Simulation summary

formula; space group; system; functional; remark; result; measured
NaHSe; P21/m; +2.25% shear strain between [001] and [010]; PBEsol; -; "E(ε) − E(0) 0.149 meV per atom; τ_shear 0.116 GPa"; -
KFeO6I; P312, No. 149; external pressure of 5 GPa; PET-OMat-S (machine-learned potential); -; average volume per atom 14.2 Å^3/atom; -
HfAgF6; P4/mmm, No. 123; P4/mmm ordering, 33% unlike pairs; LDA; doubtful: it includes the strain energy of another functional's geometry; relative energy E_rel (reference: Fm-3m ordering) 110.4 meV per atom; -
VNi3Se4; Ima2, No. 46; -; r2SCAN; doubtful; "spin polarisation in the vicinity of the Fermi level -19.35 %; maximum spin magnetic moment on a single atom 1.459 μB"; -
CN; Pnnm, No. 58; -; PBEsol; doubtful: the k-points may have missed a band edge, or a crossing of bands; effective mass of electrons 0.97 mₑ; -
cubic SrVO3; Pm-3m, No. 221; -; r2SCAN; -; average volume per atom 11.3 Å^3/atom; volume = 11.33 Å³/atom (diffraction)
Y4Co4Ga; C2/m, No. 12; -; MS-PBEl; -; electronic DOS in a window of about ±0.2 eV centered on the Fermi energy 0.897 states/eV per atom; -
LaZnGa; Imm2, No. 44; -; PET-OMat-S (machine-learned potential); -; average volume per atom 22.8 Å^3/atom; -
SnPt2MoTe8; P2/m, No. 10; -; r²SCAN+rVV10; -; electronic DOS in a window of about ±0.4 eV centered on the Fermi energy 0.493 states/eV per atom; -
Mn3Fe3PdNi; Cmcm; -; MACE-MPA-0 (machine-learned potential); -; B0 137 GPa; -
Zr4Ti2WBi; Amm2; -; MACE-MPA-0 (machine-learned potential); -; B0 106 GPa; -
LaAlP2O6; R-3m, No. 166; -; HSE06; -; calculated electronic band gap 4.32 eV; -